Formula & Space group & Case & expt. & Theory & Volume [Å³/atom] \\
\hline
YInO3 (yttrium indium oxide) & R-3 & external pressure of 4.5 GPa & YInO3 (P63cm) at ambient pressure: volume 13.86 Å³/atom (diffraction) & GGA-PBEsol & 13.2 \\
SnSi2O6 & C2 & - & - & GGA-PBE & 14.4 \\
ZnSiN2 (zinc silicon nitride) & R3m & - & - & GGA-PBE & 10.8 \\
CdP2 & P21/c & - & CdP2 (Pna21): volume 23.07 Å³/atom (diffraction) & GGA-PBE & 24.1 \\